Within r²SCAN+rVV10, SrCdO2 in R-3m is found to have an E_f of -2.16 eV per atom.
Within HSE06, Na3P11 in Pbcn is found to have an E_f of -0.29 eV per atom.
Cu2CrSnSe4 in Pm was studied in r2SCAN, where its E_f equals -0.40 eV per atom.
When BiS0.6Se0.4I (alloy, Pnma) is measured, the formation enthalpy is -111.6 kJ/mol (298 K, EMF of concentration cells). Bi5Se2S3I5 in Cm was studied in r²SCAN+D4, where its E_f equals -0.47 eV per atom.